DFT results

formula	symmetry	system	method	remark	result	experiment
HfGe2Si3N8	C2	-3% biaxial strain in the (001) plane	DFT-LDA	-	calculated Eg 1.72 eV	-
6H-SiC	P63mc	started as P63mc (form 2)	GFN1-xTB (tight binding)	-	energy relative to the P63mc (form 1) phase 3.52 meV/atom	-
ordered Sn0.125Si0.875	R3, no. 146	-	GGA-PBEsol	without LO-TO splitting	maximum zone-center phonon frequency (no LO-TO splitting) 476 1/cm	-
Ga2InN3	Cm, no. 8	biaxially strained by -3% in the (001) plane	HSE06@PBE	-	calculated smallest direct gap 1.920 eV	-
In3Mg	Pm-3m, no. 221	-	GGA-PBEsol	-	volumetric mass density 6.420 g/cc; avg. NN distance rNN 3.231 Å; a 4.569 Å; mean Mg-site bond distance (CN = 12) 3.231 Å	a = 4.6 Å (L1_2 (AuCu3 type))
VZrS2Se2	P-3m1	+3% biaxial strain in the (0001) plane, other dimensions held	GGA-PBE	-	electronic DOS in a window of about ±0.2 eV centered on the Fermi energy 0.523 states/eV per atom; spin polarization ratio near the Fermi energy 77.41 %; maximum local spin moment 1.415 μ_B	-
tetragonal BaO2	I4/mmm	-	PBE0@PBE	-	calculated Eg 4.66 eV	-
SnPb2SSe2	Immm, no. 71	under uniaxial strain of -0.75% in the [100] direction	GGA-PBEsol	-	ΔE vs. the undeformed cell 0.301 meV/atom; stress along the uniaxial loading direction (positive for tension) -0.452 GPa	-
BN	F-43m	+2% biaxial strain in the (001) plane	HSE06@PBE	-	calculated smallest direct gap 10.09 eV	BN (hexagonal (layered), P63/mmc): smallest direct gap 6.42 eV (film, 300 K, photocurrent excitation spectroscopy)
ordered W0.5Mo0.5O3	P4cc, no. 103	-1.5% biaxial (100) strain at constant perpendicular cell length	GGA-PBE	-	ΔE vs. the undeformed cell 2.750 meV/atom; direction-averaged in-plane stress σip (positive for tension) -2.287 GPa	-
VLa2NaO6	C2/m, no. 12	-	r2SCAN meta-GGA	-	net magnetization 0.00 μB/atom	-
ordered SnS1.5Se0.5	P3m1, no. 156	-	rev-vdW-DF2	-	formation energy per atom -0.46 eV per atom	-
ZrTiSe4	Pmmn	-	GGA-PBE	-	mean atomic volume 28.7 Å^3/atom	ZrTiSe4 (P2/m): volume 23.13 Å³/atom (diffraction)
GeSi5	P3m1, no. 156	-	PET-MAD-S 1.6 (machine-learned potential)	-	mean atomic volume 20.6 Å^3/atom	-
AgYOS	I-4m2, no. 119	-	SevenNet-0 (machine-learned potential)	-	mean atomic volume 18.2 Å^3/atom	-
B6N5As	Amm2, no. 38	-	PBE+D3(BJ)	-	mean atomic volume 10.1 Å^3/atom	-
GaTeCl	-	two-dimensional structure	DFT-LDA	-	formation energy per atom -0.72 eV per atom	-
SnZrBa2O6	Fm-3m, no. 225	-	GGA-PBE	-	static k value 28.0	-
Mg3SeTe2	P3m1	-	GGA-PBE	-	elastic stiffness coefficient c13 24.09 GPa; elastic stiffness coefficient c33 63.15 GPa; elastic stiffness coefficient c44 11.45 GPa; polycrystalline Poisson's ratio ν (Hill average) 0.337; isotropic aggregate VP 3.924 km s⁻¹; aggregate shear-wave velocity VS 1.947 km s⁻¹	-
cubic ZrPbO3	-	-	r2SCAN meta-GGA	-	mean atomic volume 14.4 Å^3/atom	ZrPbO3 (Pbam): volume 14.25 Å³/atom (300 K, diffraction)
ordered AlP0.5As0.5	R3m, no. 160	3 GPa	DFT-LDA	-	calculated smallest direct gap 2.073 eV	-
HfSnO4	Cmmm, no. 65	-	PET-OMat-S (machine-learned potential)	-	B0 189 GPa	-
cubic perovskite PbCsF3	-	-	r2SCAN+D3(BJ)	-	directionally averaged hole effective mass (harmonic mean) 0.348 mₑ	-
Pt2GeSi	Pmma	+2% biaxial strain in the (001) plane	r2SCAN meta-GGA	-	a 5.049 Å; lattice parameter b 5.055 Å; c-axis length 4.935 Å; volumetric mass density 12.94 g/cc; avg. NN distance rNN 2.447 Å; shortest bond length from Ge to its first coordination sphere 2.446 Å	-
BeLi2SiO4	Pc, no. 7	under uniaxial strain of +1.5% in the [010] direction	HSE06@PBE	-	calculated Eg 7.84 eV	-
ordered Ba0.5Sr0.5Ti0.5Hf0.5O3	I-4, no. 82	biaxially strained by +1% in the (110) plane	GGA-PBEsol	-	ΔE vs. the undeformed cell 2.738 meV/atom; direction-averaged in-plane stress σip (positive for tension) 3.554 GPa	-
TaSi4C5	R3m, no. 160	-	TPSS	doubtful: it includes the strain energy of another functional's geometry	formation energy per atom -0.18 eV per atom	-
KCuAgI3	Pmm2	-	PET-MAD-S 1.6 (machine-learned potential)	-	arithmetic mean of the Voigt and Reuss shear moduli 7.30 GPa; E_VRH 19.90 GPa	-
Ge2InBiTe5	P-3m1, no. 164	-	r2SCAN meta-GGA	doubtful: it includes the strain energy of another functional's geometry	formation energy per atom -0.17 eV per atom	-
ordered Ta0.5Nb0.5S0.5Se1.5	P3m1, no. 156	+3% biaxial (0001) strain at constant perpendicular cell length	PBE+rVV10L	doubtful	electronic DOS in a window of about ±0.4 eV centered on the Fermi energy 0.701 states/eV per atom	-
V3Se4	C2/m, no. 12	-	GGA-PBEsol	-	calculated Eg 0.00 eV	-
LaTiSi	I41md	-	MACE-MPA-0 (machine-learned potential)	-	elastic stiffness coefficient c44 27.63 GPa; polycrystalline Poisson's ratio ν (Hill average) 0.355; isotropic aggregate VP 4.561 km s⁻¹; aggregate shear-wave velocity VS 2.164 km s⁻¹; elastic Debye temperature θD 251.5 K	-